Within r²SCAN+D3(BJ), PdNb2S6 (C2/m, No. 12) (+1.2% biaxial strain in the (010) plane) is found to have an average volume per atom of 19.7 Å^3/atom.
Measurements on Nb4GaS8 (F-43m) find a volume of 19.14 Å³/atom (293 K, diffraction). Within DFT (r2SCAN), Nb4GaS8 (F-43m, No. 216) is found to have an average volume per atom of 19.4 Å^3/atom.
Nb5Cr3 (P4/mmm, No. 123) was studied in DFT (PBEsol), where its average volume per atom equals 15.1 Å^3/atom.
Mo2CrN (P63/mmc) was studied in DFT (PBEsol), where its average volume per atom equals 12.2 Å^3/atom.
MgCdHgTe3 (C2221, No. 20) was studied in PET-MAD-S 1.6+D3(BJ) (machine-learned potential), where its average volume per atom equals 34.1 Å^3/atom.
Hf4Ga3Al (Pmm2, No. 25) was studied in DFT (PBEsol), where its average volume per atom equals 18.3 Å^3/atom.
HfSnS2Te2 (Imma, No. 74) (-2.4% biaxial strain in the (001) plane) was studied in DFT (PBEsol), where its average volume per atom equals 25.9 Å^3/atom.
When unstrained Mg2As2O7 (C2/m) is measured, the volume is 11.77 Å³/atom (diffraction). Within r²SCAN+rVV10, thortveitite-type Mg2As2O7 (C2/m, No. 12) (+2% uniaxial strain along [010]) is found to have an average volume per atom of 11.8 Å^3/atom.